Calculated properties

Formula  Space group  Theory  Calculated energy gap [eV]  lab value
InGeTe3  P-31m  HSE06  0.79  -
Ba4SiAs4  P-43n  HSE06  1.60  -
HgGaAlSe4  I-4  r²SCANh  2.11  -
PbCu2O2  C2/c  r²SCANh  1.57  band gap 1.7 eV (powder, optical measurement)
Ga3AlSb4  P-43m  G0W0 with spin-orbit coupling  0.91  -
MgZn2Se3  Cc  HSEsol  2.72  -
TiSn2O4  P42/mbc  HSE06  2.05  band gap 1.5 eV (powder, surface photovoltage spectroscopy)
Li2SnTeO6  Pnn2  HSE06  4.32  band gap 4.0 eV
Ga5As3Te3  Cm  rev-vdW-DF2  0.00  -
Ga2BiAs  I-42d  r²SCAN+rVV10  0.00  -
Ca3Sb2 (tricalcium diantimonide)  Ia-3  HSE06  2.21  -
ZrTiC  C2/m  r2SCAN  0.00  -